First-principles data

According to PBEsol, Co₇Ti₄Ge₆ [#229] (uniaxial strain ε = -1% along [111]) has a lattice constant a of 7.545 Å, a density of 8.040 g/cm³, a mean distance to the nearest neighbour of 2.424 Å, a shortest distance from Ti to its first shell of neighbours of 2.657 Å, a longest distance from Ti to its first shell of neighbours of 2.720 Å and a mean transverse strain of 0.252 %.
At the rev-vdW-DF2 level, SnGeSe₂ [#26] (+0.5% (001) biaxial strain) shows a lattice constant a of 4.052 Å, a lattice constant b of 4.468 Å, a lattice constant c of 11.31 Å, a density of 5.663 g/cm³, a mean distance to the nearest neighbour of 2.638 Å and a shortest distance from Sn to its first shell of neighbours of 2.805 Å.
At the r²SCAN+D3(BJ) level, HgGeF6 [P4/mmm] shows a lattice constant a of 4.097 Å, a lattice constant c of 8.790 Å, a density of 4.357 g/cm³ and a mean distance to the nearest neighbour of 1.927 Å.
At the PBEsol level, TaNbO5 [P2/m] shows a lattice constant a of 3.837 Å, a lattice constant b of 7.716 Å, a lattice constant c of 6.766 Å, a density of 6.097 g/cm³, a mean distance to the nearest neighbour of 1.927 Å and a β of the conventional cell of 105.8 °.
According to PBE, Ta3Nb3C2N4 [Pm] (-0.5% biaxial strain in the (010) plane) has a lattice constant a of 5.197 Å, a lattice constant b of 5.881 Å, a lattice constant c of 5.273 Å, a density of 10.67 g/cm³, a mean distance to the nearest neighbour of 2.094 Å and a shortest distance from Ta to its first shell of neighbours of 2.036 Å.
At the PBEsol level, BaCaO2 [P-6m2] shows a lattice constant a of 3.536 Å, a lattice constant c of 6.240 Å, a density of 5.147 g/cm³ and a mean distance to the nearest neighbour of 2.526 Å.
According to PBEsol, SiSn [#44] has a lattice constant a of 4.218 Å, a lattice constant b of 4.248 Å, a lattice constant c of 29.96 Å, a density of 4.541 g/cm³ and a mean distance to the nearest neighbour of 2.560 Å.
According to rev-vdW-DF2, Ge2SbAsTe5 [P3m1] (+1.6% biaxial strain in the (0001) plane) has a lattice constant a of 4.280 Å, a lattice constant c of 16.61 Å, a density of 6.174 g/cm³, a mean distance to the nearest neighbour of 2.976 Å, a shortest distance from Sb to its first shell of neighbours of 3.022 Å and a longest distance from Sb to its first shell of neighbours of 3.188 Å.
According to r2SCAN, HgZnSe2 [P3m1] (at 1.5 GPa) has a lattice constant a of 4.129 Å, a lattice constant c of 27.53 Å, a density of 6.928 g/cm³, a mean distance to the nearest neighbour of 2.500 Å, a shortest distance from Hg to its first shell of neighbours of 2.611 Å and a longest distance from Hg to its first shell of neighbours of 2.630 Å.
At the PBE level, Ta₅HfC₆ [#12] shows a lattice constant a of 16.53 Å, a lattice constant b of 3.185 Å, a lattice constant c of 5.510 Å, a density of 14.03 g/cm³, a mean distance to the nearest neighbour of 2.239 Å and a β of the conventional cell of 109.5 °.
At the LDA level, RbYAl8 [C2/m] shows a lattice constant a of 11.98 Å, a lattice constant b of 4.350 Å, a lattice constant c of 8.549 Å, a density of 3.124 g/cm³, a mean distance to the nearest neighbour of 2.713 Å and a β of the conventional cell of 111.3 °.
At the PBEsol level, LaP₅ (lanthanum pentaphosphide) [#11] (+0.75% (001) biaxial strain) (remark: doubtful: this method may have relaxed the cell to another structure than the given one) shows a lattice constant a of 4.665 Å, a lattice constant b of 9.680 Å, a lattice constant c of 5.618 Å, a density of 4.067 g/cm³, a mean distance to the nearest neighbour of 2.315 Å and a shortest distance from La to its first shell of neighbours of 2.880 Å. In the lab, LaP5 (P21/m) shows a = 4.885, b = 9.673, c = 5.577 Å (diffraction, on the paper's own axes).
At the PBEsol level, Cd₄CuAs₃ [#187] (under 2 GPa pressure) shows a lattice constant a of 4.689 Å, a lattice constant c of 8.580 Å, a density of 7.502 g/cm³, a mean distance to the nearest neighbour of 2.713 Å, a shortest distance from As to its first shell of neighbours of 2.584 Å and a longest distance from As to its first shell of neighbours of 3.000 Å.
According to PBE, Ni₁₂Ho₂As₇ [#174] has a lattice constant a of 9.339 Å and a lattice constant c of 3.827 Å.
At the PBE level, GaAuTe₂ [#140] shows a lattice constant a of 7.652 Å, a lattice constant c of 6.910 Å, a density of 8.567 g/cm³ and a mean distance to the nearest neighbour of 2.857 Å.
At the PBE level, R-phase bismuth ferrite (uniaxial strain ε = +1% along [112̄0]) (remark: not the ground state) shows a lattice constant a of 5.563 Å, a lattice constant c of 13.85 Å, a density of 8.335 g/cm³, a mean distance to the nearest neighbour of 2.057 Å, a shortest distance from Bi to its first shell of neighbours of 2.348 Å and a longest distance from Bi to its first shell of neighbours of 2.495 Å. When unstrained BiFeO3 (R3c) is measured, the density is 8.37 g/cm³. When unstrained BiFeO3 (rhombohedral distorted perovskite, R3c) is measured, a = 5.582, c = 13.869 Å (300 K, hexagonal setting, X-ray powder diffraction refinement).
According to PBE, TiSiC2 [Cm] (at 4 GPa) has a lattice constant a of 36.59 Å, a lattice constant b of 3.187 Å, a lattice constant c of 5.568 Å, a density of 3.583 g/cm³, a mean distance to the nearest neighbour of 1.918 Å and a shortest distance from Ti to its first shell of neighbours of 1.969 Å.
At the PBEsol level, HfZrSr₂S₆ [#164] (under 4.5 GPa pressure) shows a lattice constant a of 6.467 Å, a lattice constant c of 5.945 Å, a density of 4.914 g/cm³, a mean distance to the nearest neighbour of 2.637 Å and a mean distance from the Hf site to its 6 nearest neighbours of 2.484 Å.
At the PBEsol level, AlGaInAs₃ [#44] shows a lattice constant a of 4.098 Å, a lattice constant b of 4.106 Å, a lattice constant c of 17.47 Å, a density of 4.930 g/cm³ and a mean distance to the nearest neighbour of 2.491 Å.
At the PBE level, Ag₃BO₃ (silver orthoborate) [#167] shows a lattice constant a of 9.825 Å, a lattice constant c of 14.45 Å, a density of 6.310 g/cm³, a mean distance to the nearest neighbour of 1.713 Å, a shortest distance from Ag to its first shell of neighbours of 2.145 Å and a longest distance from Ag to its first shell of neighbours of 2.145 Å. Experiment gives it a = 9.878, c = 13.512 Å (diffraction).
At the PBEsol level, W₂InCuO₈ [#3] (uniaxial strain ε = +2% along [001]) shows a lattice constant a of 4.745 Å, a lattice constant b of 5.748 Å, a lattice constant c of 5.086 Å, a density of 8.072 g/cm³, a mean distance to the nearest neighbour of 1.905 Å and a shortest distance from Cu to its first shell of neighbours of 2.079 Å.
According to PBEsol, TaVO₄ [#65] has a lattice constant a of 6.556 Å, a lattice constant b of 6.659 Å, a lattice constant c of 2.995 Å, a density of 7.514 g/cm³, a mean distance to the nearest neighbour of 1.987 Å and a shortest distance from Ta to its first shell of neighbours of 1.984 Å.
According to rev-vdW-DF2, orthorhombic germanium monosulfide (+2% (100) biaxial strain) has a lattice constant a of 10.48 Å, a lattice constant b of 3.746 Å, a lattice constant c of 4.393 Å, a density of 4.032 g/cm³, a mean distance to the nearest neighbour of 2.449 Å and a shortest distance from S to its first shell of neighbours of 2.449 Å. In the lab, GeS (Pnma) shows a = 10.47, b = 3.64, c = 4.3 Å (295 K, on the paper's own axes). In the lab, unstrained GeS (orthorhombic, B16 type, Pnma) shows a density of 4.2 g/cm³.
At the PBEsol level, SnPbSSe [#160] shows a lattice constant a of 4.188 Å, a lattice constant c of 20.51 Å, a density of 6.986 g/cm³ and a mean distance to the nearest neighbour of 2.925 Å.